First-principles data

| crystal | symmetry | case | functional | remark | result | experiment |
|---|---|---|---|---|---|---|
| ordered W0.5Mo0.5N | Pmm2, orthorhombic | (100) biaxial strain, ε = -3% | DFT (r2SCAN) | - | energy relative to the unstrained structure 46.47 meV per atom; average of the two in-plane principal stresses (tension taken as positive) -25.40 GPa | - |
| Ta3NbSe10 | P4mm | - | DFT (PBE) | - | computed VBM–CBM gap 0.00 eV | - |
| MgMnZnN3 | Cc, monoclinic | (100) biaxial strain, ε = +2.4% | DFT (PBE) | - | density of states within about 0.4 eV of the Fermi energy 0.226 states/eV per atom; spin polarization near the Fermi level 30.58 %; largest single-site spin moment (m_max) 1.529 μ_B; energy relative to the unstrained structure 9.735 meV per atom; average of the two in-plane principal stresses (tension taken as positive) 5.825 GPa | - |
| cubic CaZrO3 | Pm-3m | - | SevenNet-l3i5 (machine-learned potential) | - | volume 14.4 Å3/atom | volume 12.99 Å³/atom (diffraction) |
| ordered W0.75Mo0.25Se2 | P-6m2, hexagonal | - | rVV10 | - | lattice constant a 3.353 angstrom; c lattice constant 26.34 angstrom; ρ_calc 8.285 g/cm^3; mean nearest-neighbor separation 2.572 angstrom | - |
| NiAl3 | R-3m, rhombohedral | - | DFT (r2SCAN) | - | volume 14.1 Å3/atom | - |
| ordered MnS0.5Te0.5 | P-6m2, hexagonal | +3.6% [11-20]/[0001] shear strain | r2SCAN+rVV10 | - | largest single-site spin moment (m_max) 4.202 μ_B | - |
| SrCaHfNbO6 | F-43m, cubic | - | DFT (PBEsol) | - | ΔEf -3.14 eV per atom | - |
| Mo3Ag | Pm-3m, cubic | - | DFT (PBE) | without LO-TO splitting | top zone-centre optical mode 226 1/cm | - |
| Zn4Sn2SiGeO12 | R3 | - | MACE-MPA-0 (machine-learned potential) | - | ΔEf -1.78 eV per atom | - |
| K4ZnBiAs | R3m, rhombohedral | (10-10) biaxial strain, ε = +0.5% | DFT (PBE) | - | energy relative to the unstrained structure 0.188 meV per atom; average of the two in-plane principal stresses (tension taken as positive) 0.144 GPa | - |
| InBSb2 | P3m1, trigonal | - | PET-OMat-S (machine-learned potential) | - | G_Hill 15.50 GPa; Hill-averaged Young's modulus 41.79 GPa; C11 57.77 GPa; C12 25.46 GPa; C13 50.30 GPa; C33 98.63 GPa | - |
| 1T-TiSe2 | - | - | DFT (LDA) | without LO-TO splitting | top zone-centre optical mode 315 1/cm | - |
| ordered Sc0.75Al0.25N | Pm, monoclinic | (010) biaxial strain, ε = -2% | SevenNet-l3i5 (machine-learned potential) | doubtful | energy relative to the unstrained structure 4.305 meV per atom; average of the two in-plane principal stresses (tension taken as positive) -2.466 GPa | - |
| tetragonal perovskite PbTiO3 | - | uniaxial strain ε = +3% along [110] | DFT (PBEsol) | - | ⟨ε∞⟩ 7.488; directionally averaged long-wavelength refractive index 2.736 | unstrained PbTiO3 (P4mm): electronic permittivity 6.25; unstrained PbTiO3 (tetragonal, P4mm): refractive index 2.75 (at 589 nm) |
| ordered Ga0.5ScAl0.5BN3 | Cm, monoclinic | uniaxial strain ε = +1% along [100] | PET-MAD-S 1.6 (machine-learned potential) | - | energy relative to the unstrained structure 0.607 meV per atom; σ (uniaxial, tension positive) 1.884 GPa | - |
| Sr2RuTaO6 | P4/mmm, tetragonal | - | SCAN | - | density of states within about 0.2 eV of the Fermi energy 0.182 states/eV per atom; spin polarization near the Fermi level -84.23 %; largest single-site spin moment (m_max) 0.819 μ_B | - |
| ordered MoS0.5SeTe0.5 | P3m1, trigonal | - | r2SCAN+D3(BJ) | - | volume 20.9 Å3/atom | - |
| NbGa3 | I4/mmm | - | DFT (PBEsol) | without LO-TO splitting | top zone-centre optical mode 250 1/cm | - |
| Zr3CN | R-3 | -3% biaxial strain in the (0001) plane | DFT (PBEsol) | - | lattice constant a 5.482 angstrom; c lattice constant 16.14 angstrom; ρ_calc 7.106 g/cm^3; mean nearest-neighbor separation 2.243 angstrom; minimum distance from C to its nearest neighbors 2.249 angstrom; d_max from C to its first coordination shell 2.285 angstrom | - |
| Ga7Te10 | R32, rhombohedral | uniaxial strain ε = +2.4% along [1-100] | DFT (PBEsol) | - | energy relative to the unstrained structure 1.514 meV per atom; σ (uniaxial, tension positive) 0.737 GPa | - |
| GeSi2O6 | C222, orthorhombic | 2 GPa | DFT (PBE) | - | volume 14.6 Å3/atom | - |
| SrMgFeH6 | F-43m, cubic | in the unit cell of CaMgFeH6 | DFT (PBEsol) | - | mean nearest-neighbor separation 1.745 angstrom; ⟨dNN⟩ (Sr site, 12-fold coordination) 2.350 angstrom | - |
| SiC | P63/mmc, hexagonal | uniaxial strain ε = +2% along [11-20] | non-SCC DFTB (tight binding) | - | lowest optical phonon frequency at Γ (imaginary shown as negative) 441.1 1/cm | - |
| TlNiO3 | Pnma, orthorhombic | - | DFT (r2SCAN) | - | largest single-site spin moment (m_max) 1.030 μ_B | - |
| MnGa2O4 | Fd-3m, cubic | uniaxial strain ε = -1.5% along [110] | DFT (PBEsol) | - | net spin moment 0.00 μB per atom | - |
| Mo5Ge3 | I4/mcm, tetragonal | - | DFT (PBE) | doubtful: the average over energy may be far from the value at the Fermi level itself, and can even change the other way | density of states within about 0.4 eV of the Fermi energy 0.690 states/eV per atom | - |
| InBNAs | R3m, rhombohedral | - | PBE+D3(BJ) | - | density of states within about 0.2 eV of the Fermi energy 0.036 states/eV per atom | - |
| AlBN2 | P3m1, trigonal | +1.5% [1-100]/[11-20] shear strain | HSE06@PBE | - | computed minimum direct energy gap 6.353 eV | - |
| Ba2TiRuO6 | Amm2 | - | PBEsol+U | doubtful | volume 12.6 Å3/atom | - |
| Nb3AlC2N2 | Cm, monoclinic | - | PET-OMat-S (machine-learned potential) | - | B0 245 GPa | - |
| CoAs | P63/mmc | - | PW91 | - | ΔEf -0.14 eV per atom | CoAs (Pnma): formation enthalpy -40.6 kJ/mol (298.15 K) |